Computed values

Formula & Space group & System & Theory & Remark & Result & observed \\
\hline
KTl3MnV2TeO12 & P1 & - & r2SCAN+rVV10 & - & elastic shear modulus 16 GPa; Young's modulus 42 GPa & - \\
Mg3Si2Te6 & #163 & - & G0W0 with spin-orbit coupling & - & calculated VBM–CBM gap 2.35 eV & - \\
TiWMn2 & Fm-3m & - & r2SCAN & - & volume per atom 13.0 A^3/atom & - \\
Cr8O32Pb7Po & #1 & - & r2SCAN & the magnetic order is undecided & largest local moment 0.71 Bohr magnetons; μ_0M 0.03 T; FM stabilisation energy against the most favourable competing order 0.0 meV per magnetic atom & - \\
GdBi6Ge5SbTe14 & Cm & - & r2SCAN+rVV10 & - & volumetric mass density 7.11 g/cm3; energy relative to competing phases 66 meV per atom; atomisation energy per atom 3.14 eV atom⁻¹ & - \\
O48SnSr15Ti16 & #42 & start: r²SCAN & GW (G0W0@r2SCAN) & - & calculated VBM–CBM gap 3.30 eV & - \\
Co8Mn3Si5 & #221 & - & r2SCAN & - & largest local moment 3.19 Bohr magnetons; μ_0M 1.15 T; spin polarization ratio at the Fermi energy (absolute value) 100 %; FM stabilisation energy against the most favourable competing order 90 meV per magnetic atom & - \\
InTa3W2 & #129 & - & a learned potential, on slabs that it relaxed and DFT didn't & - & weighted surface energy ⟨γ⟩ from the Wulff construction (slabs optimised with an ML potential, not with DFT) 1.14 J/m2; relative area of the predominant {hkl} family on the equilibrium crystal shape (ECS), from MLIP-optimized slabs without DFT reoptimization 72 %; flatness of the equilibrium crystal shape from slabs relaxed with a machine-learning potential rather than DFT 4.79; elongation of the Wulff polyhedron based on surface slabs relaxed by a machine-learned force field instead of DFT 1; sphericity of the equilibrium crystal shape from slabs relaxed with a machine-learning potential rather than DFT 0.62 & - \\
Ca6Mg16Zn7 & #225 & - & r2SCAN & - & calculated VBM–CBM gap 0.00 eV & - \\
MgO6PbTe & #102 & - & r2SCAN & - & volumetric mass density 7.00 g/cm3; atomisation energy per atom 4.17 eV atom⁻¹ & - \\
CuMgO6Ti2 & #2 & - & r2SCAN+U & - & volumetric mass density 4.49 g/cm3; energy relative to competing phases 36 meV per atom & - \\
Ge2LuTh & #63 & - & r2SCAN & - & magnetic moment per atom 0.00 μ_B/atom & - \\
BaHgO2 & P63/mcm & - & r2SCAN+rVV10 & - & incompressibility 54 GPa & - \\
Mg3Pt & #221 & - & r2SCAN & - & incompressibility 80 GPa & - \\
Au4Cd8Hg2Pd3Rh2 & #65 & - & r2SCAN & - & ΔH_f -0.23 eV atom⁻¹ & - \\
SiC & P21 & - & r2SCANh & - & volume per atom 10.4 A^3/atom & SiC (R3m): volume 10.36 Å³/atom (diffraction) \\